When Au2 In1 Pd1 in P3m1 (-0.75% strain applied along the [112̄0] axis) is calculated with r2SCAN, the calculated E_gap is 0.00 eV.
We ran TASK on As1 Ir2 S2 Sb1 in P2₁ and found that its calculated E_gap is 1.78 eV.
We ran LDA on Ag1 Cu2 S8 Ti3 in R3̄m and found that its calculated E_gap is 0.00 eV.
When N1 O2 Tl1 in P3₁21 (under biaxial strain of +2.4% in the (0001) plane) is calculated with HSE06, the calculated E_gap is 3.34 eV.
When GdSn3 in P4/mmm (-1.5% uniaxial strain along [110]) is calculated with r2SCAN, the calculated E_gap is 0.00 eV.
When Ca2 Pt9 Sr1 in R3̄m (lattice fixed to that of SrCa₂Ni₉) is calculated with WC, the calculated E_gap is 0.00 eV.
When C₇H₁₁NO₅ in P1̄ (-2% strain applied along the [010] axis) is calculated with RS-DDH, the calculated E_gap is 5.51 eV.
We ran HISS on Au8InSn2 in C2/m and found that its calculated E_gap is 0.00 eV.
We ran PBEsol+D3+SOC on Ba1 Si1 Zn1 in P6₃/mmc and found that its calculated E_gap is 0.00 eV.
We ran DD-RSH-CAM on thiourea (CH₄N₂S) in Pnma and found that its calculated E_gap is 6.30 eV.
When La1 Ni1 Sb2 in P4/nmm is calculated with r2SCAN, the calculated E_gap is 0.00 eV.
When C5H5Br5 in P21/c (at 8 GPa) is calculated with rVV10, the calculated E_gap is 3.01 eV.
We ran B1WC on Br4 Nb1 O1 Tl1 in C2 (under biaxial strain of +1.6% in the (010) plane) and found that its calculated E_gap is 1.98 eV.
We ran HSE12s on Ga2 S1 Sb2 Se5 in P3̄m1 ([112̄0] axis strained by +1%, remaining dimensions unchanged) and found that its calculated E_gap is 0.00 eV.
When C₄H₄I₂ZnN₂ in Imma (pressurized to 3 GPa) is calculated with HSE06+D3(BJ), the calculated E_gap is 2.17 eV.
We ran LDA on sillimanite (Al₂SiO₅) and found that its calculated E_gap is 5.11 eV. Measurements on it find a band gap of 9.1 eV (single crystal, XPS valence edge plus core-level electron energy loss onset).
We ran HISS on Ti3V2N4 in C2/m (at 12 GPa) and found that its calculated E_gap is 0.00 eV.
We ran DSH on C₂₁H₁₂OSe₂ in P2/c (remark: doubtful: the cells may differ in a second way, such as a distortion that only some of them made, so their differences needn't come from the stated change) and found that its calculated E_gap is 2.25 eV.
We ran GW (G₀W₀@PBEsol) on Tl5Br4I in C2/m (-1.5% biaxial strain in the (001) plane) and found that its calculated E_gap is 2.83 eV.
When Ag2 Ca1 Ga3 in P6/mmm is calculated with LDA, the calculated E_gap is 0.00 eV.
We ran HSE06+D3(BJ) on C1 F1 I3 in Pnma and found that its calculated E_gap is 2.83 eV.
When Ce2 Cl5 N2 in Cmmm (pressurized to 4 GPa) is calculated with optB88-vdW, the calculated E_gap is 0.00 eV.
When Cu4 In1 Sb1 Sn2 in Pmm2 is calculated with AM05, the calculated E_gap is 0.00 eV.
We ran LDA on Fe1 Ir1 Nb1 Ni1 in Pmmm (parallel spins) and found that its calculated E_gap is 0.00 eV.